crystal  symmetry  measured  theory  ΔE_f [eV per atom]
CsPd5As3  Cmcm  -  DFT (r2SCAN)  -0.46
CdO  Pm-3m  CdO (Fm-3m): formation enthalpy = -258.4 kJ/mol (298 K, Kubaschewski thermochemical tables)  DFT (r2SCAN)  -0.83
Hg8Zn7VO16  C2/m  -  r²SCANh  -1.03
bismuth copper selenium oxide (BiCuOSe)  P4/nmm  -  DFT (r2SCAN)  -0.72
Mo2(PO4)(P2O7)  C2  -  r²SCAN+U  -2.32
ytterbium tetraboride (YbB4)  P4/mbm  -  r²SCAN+rVV10  -0.60
RbCO2N4  C2/c  -  r²SCAN+rVV10  -0.23
gallium iron oxide (FeGaO3)  R-3  -  hybrid DFT (HSE06)  -1.81
CsCuZrSe3  Cmcm  -  DFT (r2SCAN)  -1.34
LiCa2Ge3  Pnnm  -  DFT (r2SCAN)  -0.65
Be35ReO36  Cm  -  DFT (r2SCAN)  -2.81
Sc16RhAl47  I4/mmm  -  DFT (r2SCAN)  -0.50